DFT-r2SCAN predicts that MnFeO3 [R3, No. 146] has a mean atomic volume of 10 Å³ per atom.
DFT-r2SCAN gives U5C2PS2 [R3m, No. 160] a mean atomic volume of 20 Å³ per atom.
r2SCANh predicts that SrGaSnH [P3m1, No. 156] has a mean atomic volume of 22 Å³ per atom. As measured, SrGaSnH (P3m1) has a volume of 22.59 Å³/atom (diffraction).
r2SCAN+U gives RbFeCl4 [Cmcm, No. 63] a mean atomic volume of 28 Å³ per atom. As measured, RbFeCl4 (Pnma) has a volume of 31.08 Å³/atom (293 K, diffraction).
DFT-r2SCAN predicts that CsSi2BO6 [Pm, No. 6] has a mean atomic volume of 14 Å³ per atom. In experiments on CsSi2BO6 (I41/acd), the volume is 13.66 Å³/atom (diffraction).
r2SCAN+rVV10 gives Ho4O4(BO3)Cl [P2_1/c, No. 14] a mean atomic volume of 14 Å³ per atom.
r2SCAN+rVV10 predicts that LiSrAlF6 [P-31c, No. 163] has a mean atomic volume of 12 Å³ per atom.
DFT-PBE predicts that MnOsAs [P-62m] has a mean atomic volume of 15 Å³ per atom.